DFT results

La₂C₃ (lanthanum sesquicarbide) (I4̄3d, #220) was studied in DFT (r2SCAN), where its formation energy equals -0.30 eV/atom.
Sr(SCN)2 (C2/m) was studied in DFT (r2SCAN), where its formation energy equals -0.52 eV/atom.
Within r²SCAN, of the electrons alone, at long wavelengths, Rb₂GeBr₄ (I4/mmm, #139) is found to have a birefringence of 0.558 and a refractive index of 2.217.
Within hybrid DFT (HSE06), In₂SiF₆ (Fm3̄m, #225) (remark: without LO-TO splitting) is found to have a highest zone-center phonon frequency of 718 cm-1.
Within DFT (r2SCAN), TeO2 (Pbcn) is found to have a volume of 16.0 Å³/atom. Experimentally, TeO2 (P41212) has a volume of 14.70 Å³/atom (diffraction).
Within r²SCAN+rVV10, Li₂MgSnTe₄ (P2/m, #10) is found to have a formation energy of -0.71 eV/atom.
Na2SO4 (P-3m1) was studied in DFT (r2SCAN), where its electronic permittivity equals 2.26.
Within a learned potential, harmonic, on a structure that the potential relaxed and DFT didn't, Ca₂Pb₇F₁₈ (P4₂/mnm, #136) is found to have a lowest optical phonon at Γ (negative if imaginary) by a learned potential of 40 cm⁻¹, a highest phonon at Γ without the LO shift by a learned potential of 369 cm⁻¹, a lowest phonon among the waves that double the cell (negative if imaginary) by a learned potential of 26 cm⁻¹, a most imaginary phonon (negative, or 0 if there is none) by a learned potential of 0 cm⁻¹, a top of the phonon spectrum by a learned potential of 382 cm⁻¹ and a mean phonon frequency by a learned potential of 177 cm⁻¹.
Within DFT (PBE), Th₇In₉ (I4/mmm, #139) is found to have a density of 9.70 g/cm³, an energy above competing phases of 45 meV/atom, a cohesive energy of 4.33 eV/atom and a states at Fermi level of 1.04 per eV per atom.
CdBrF (P4/nmm, #129) was studied in r²SCAN+rVV10, where its density equals 6.19 g/cm³, its energy above competing phases equals 54 meV/atom and its cohesive energy equals 2.97 eV/atom.
Within DFT (r2SCAN), Li7TaO6 (R3) is found to have a largest coupling of a longitudinal thickness vibration of 2.4 %, a largest longitudinal piezoelectric strain coefficient of 6.4 pC/N, a largest longitudinal piezoelectric stress coefficient of 0.64 C/m², a largest transverse coefficient e31,f of a clamped film of 0.81 C/m², a largest longitudinal piezoelectric voltage coefficient of 58.8 mV m/N and a largest harvesting figure e31,f²/ε of 6.3 GPa.
Within DFT (PBEsol), CsCuSe (Cmcm, #63) is found to have a volume of 35.2 Å³/atom.
Within r²SCAN+rVV10, Y₂Ga₃Ge₃ (Amm2, #38) is found to have a density of 6.06 g/cm³, a cohesive energy of 4.21 eV/atom and a states at Fermi level of 0.433 per eV per atom.
Within r²SCAN+rVV10, for the best-conducting or the mean polarisation, Th2NiAs2Po4 (Amm2) is found to have an energy of the lowest plasmon for the best-conducting or the mean polarisation of 15.46 eV.
Within DFT (r2SCAN), MgAg7 (P4/mmm) is found to have a formation energy of -0.04 eV/atom.
Mo4Ni3Al5B4 (Pmmm) was studied in DFT (r2SCAN), where its formation energy equals -0.53 eV/atom.